First-principles data

TiCoCuAl(110) surface (P4mm), 6.0 Å thin film / DFT (PBEsol) / workfunction: 4.29 eV
VGe2Sb(11-20) surface (R3m), 5.5 Å thin film / DFT (PBE) / workfunction: 4.21 eV
MgI2 (magnesium iodide), Te_I in a sheet, substituted fraction x = 1/24 / DFT (PBE) / workfunction: 5.87 eV
Pd2GeSi(100) surface (Pmn21), 3.5 Å thin film / DFT-LDA / workfunction: 5.14 eV
HfTaN2(11-20) surface (P-6m2), 6.1 Å thin film / DFT (PBE) / workfunction: 4.02 eV
LaPtGe(110) surface (I41md), 6.1 Å thin film / DFT (PBE) / workfunction: 3.52 eV
CoFe(010) surface (Cmmm), 8.0 Å thin film / DFT-LDA / workfunction: 4.71 eV
WSnO4(100) surface (Cmmm), 13.6 Å thin film / DFT (PBEsol) / workfunction: 6.15 eV
LiFeO2 (R-3m), (11-20) surface, 8.4 Å film / DFT (PBEsol) / workfunction: 4.31 eV
Ti2Ag (I4/mmm), (110) surface, 8.1 Å film / r2SCAN meta-GGA / workfunction: 3.86 eV
zinc-blende niobium nitride(110) surface, 16.8 Å thin film / DFT (PBE) / workfunction: 4.09 eV [experimental value: NbN (phase not stated): work function = 3.92 eV]
rock-salt ZrN (Fm-3m), (001) surface, 11.5 Å film / DFT-LDA / workfunction: 2.72 eV [experimental value: ZrN (Fm-3m): work function = 3.9 eV]
ThCoGa4 (Cmcm), (110) surface, 11.9 Å film / r2SCAN meta-GGA / workfunction: 3.69 eV
tetragonal rutile vanadium dioxide(100) surface, 4.5 Å thin film / DFT-LDA / workfunction: 5.66 eV [experimental value: VO2 (P21/c): work function = 4.81 eV]
Mo (molybdenum), thin film exposing the (001) face, thickness ~8 Å, Au replacing the outermost Mo atoms / DFT-LDA / workfunction: 5.44 eV
ZrSSe, Sb_S in a sheet, substituted fraction x = 1/12 / r2SCAN meta-GGA (remark: doubtful) / workfunction: 5.96 eV
C54 titanium disilicide(001) surface, 8.5 Å thin film / DFT (PBE) / workfunction: 3.71 eV [experimental value: TiSi2 (Fddd): work function = 4 eV (approximate mid-value of reported values)]
NbCd3, thin film exposing the (111) face, around 12 Å in thickness / DFT (PBEsol) / workfunction: 4.16 eV
VMn2Si (Fm-3m), (110) surface, 7.9 Å film / DFT (PBEsol) (remark: doubtful) / workfunction: 4.85 eV
HfZrN2 (P-6m2), (11-20) surface, 7.9 Å film / DFT (PBEsol) / workfunction: 3.88 eV
PdNiSi2, thin film exposing the (010) face, ≈12-Å-thick layer, indices in the ordered crystal's lattice basis / DFT (PBEsol) / workfunction: 4.37 eV
BiSbSeTe2, Sn_Bi in a sheet, substituted fraction x = 1/4 / r2SCAN meta-GGA / workfunction: 4.93 eV
CsCl-type LiAg(110) surface, 8.9 Å thin film / DFT-LDA / workfunction: 3.60 eV
TiTaN2(10-10) surface (P-3m1), 12.7 Å thin film / DFT (PBEsol) / workfunction: 4.18 eV
NiPb3P4(100) surface (I-42m), 8.9 Å thin film / r2SCAN meta-GGA (remark: doubtful) / workfunction: 4.30 eV
Ni2Al5(11-20) surface (R-3m), 4.3 Å thin film / r2SCAN meta-GGA / workfunction: 4.48 eV
TaSe2 (tantalum diselenide) (P63/mmc), 2D form, 5 monolayers / PBE+D3(BJ) / workfunction: 5.40 eV [experimental value: TaSe2 (P63/mmc): work function = 5.5 eV (film, 4 layers, in-situ ultraviolet photoemission)]
TiNiSi(110) surface (F-43m), 9.8 Å thin film / DFT (PBEsol) / workfunction: 4.15 eV
Fe2AsI (P4mm), 2D form, 1L nanosheet / DFT-LDA (remark: doubtful) / workfunction: 5.33 eV
MnP-type nickel monosilicide(110) surface (Pnma), 7.0 Å thin film / r2SCAN+rVV10 / workfunction: 4.74 eV [experimental value: NiSi (Pnma): work function = 4.7 eV]
InGaNSb(11-20) surface (P3m1), 5.8 Å thin film / DFT (PBEsol) / workfunction: 4.67 eV
Hf2CN(11-20) surface (R-3m), 9.7 Å thin film / DFT (PBE) / workfunction: 2.95 eV